Simulation summary

trigonal Si2Ge3C (P3m1) was studied in mBEEF (remark: doubtful: it includes the strain energy of another functional's geometry), where its enthalpy of formation equals 0.41 eV/atom.

Within DFT (LDA), Zr2Ir2InAl (P-6m2) (remark: doubtful: it includes the strain energy of another functional's geometry) is found to have an enthalpy of formation of -0.64 eV/atom.

Within DFT-HSE06, rhombohedral Ti2Al3Ir3 (R-3m) is found to have an enthalpy of formation of -0.78 eV/atom.

In experiments on TaS2 (P63/mmc), the formation enthalpy is -354 kJ/mol (powder, Kubaschewski's thermochemical tables). Within DFT-r2SCAN, hexagonal TaS2 (P-6m2) (remark: doubtful: it includes the strain energy of another functional's geometry) is found to have an enthalpy of formation of -1.22 eV/atom.

orthorhombic Nb4Mo2Si3Ge (Immm) was studied in rev-vdW-DF2 (remark: doubtful: it includes the strain energy of another functional's geometry), where its enthalpy of formation equals -0.43 eV/atom.

orthorhombic BaMg6Ag2Au2 (Amm2) was studied in DFT-r2SCAN, where its enthalpy of formation equals -0.39 eV/atom.

cubic NbCo2Ag (Fm-3m) was studied in DFT-PBEsol, where its enthalpy of formation equals 0.14 eV/atom.

Within DFT-PBEsol, tetragonal Hf3NbCu4 (P4/mmm) is found to have an enthalpy of formation of -0.03 eV/atom.

rhombohedral Ca2BiSbO6 (R-3) was studied in MACE-MPA-0 (machine-learned potential), where its enthalpy of formation equals -2.22 eV/atom.

Within DFT (LDA), tetragonal Ba2Ag2ZnO2S2 (I4/mmm) is found to have an enthalpy of formation of -1.71 eV/atom.

ZrNi3Si2 (C2/m) was studied in r²SCAN-L (remark: doubtful: it includes the strain energy of another functional's geometry), where its enthalpy of formation equals -0.70 eV/atom.

Within DFT-HSE06, cubic CsBaP (F-43m) is found to have an enthalpy of formation of -0.60 eV/atom.

Within DFT-r2SCAN, cubic K4Ta3NbO12 (Im-3m) is found to have an enthalpy of formation of -2.92 eV/atom.

Within DFT-PBEsol, trigonal IrCo5Ni4 (P3m1) is found to have an enthalpy of formation of 0.05 eV/atom.

monoclinic TeAsCl (C2/m) was studied in r²SCAN+D3(BJ), where its enthalpy of formation equals -0.35 eV/atom.

orthorhombic CoPtGeSi (Pmc21) was studied in DFT-r2SCAN, where its enthalpy of formation equals -0.44 eV/atom.

Ta3Co7FeAl (P3m1) was studied in AM05 (remark: doubtful: it includes the strain energy of another functional's geometry), where its enthalpy of formation equals -0.24 eV/atom.

Ca2NbO3 (C2/m) was studied in MS1 (remark: doubtful: it includes the strain energy of another functional's geometry), where its enthalpy of formation equals -2.37 eV/atom.

Within DFT-r2SCAN, ZrAg3 (Pm-3m) is found to have an enthalpy of formation of 0.22 eV/atom.

Within DFT-r2SCAN, rhombohedral Be3HgZn3Se7 (R3m) is found to have an enthalpy of formation of -0.73 eV/atom.

Within LAK, orthorhombic NbWTi2O8 (C222) (remark: doubtful: it includes the strain energy of another functional's geometry) is found to have an enthalpy of formation of -2.76 eV/atom.

cubic Cs2PbF6 (Fm-3m) was studied in DFT (LDA) (remark: doubtful: it includes the strain energy of another functional's geometry), where its enthalpy of formation equals -2.59 eV/atom.

Within DFT-HSE06, monoclinic InPd2SnBi (C2/m) is found to have an enthalpy of formation of -0.47 eV/atom.

monoclinic KNaCu2S2 (Cm) (ordering with Cm symmetry, 64% of pairs unlike) was studied in DFT-r2SCAN, where its enthalpy of formation equals -0.81 eV/atom.